First-principles data

* mullite-type Bi₂Ga₄O₉: BLYP c33 181 GPa, c44 55.1 GPa, c66 64.0 GPa
* monoclinic Ag₃VO₄: LAK volume per atom 16 A^3/atom [experimental value: volume = 14.55 Å³/atom (153 K, diffraction)]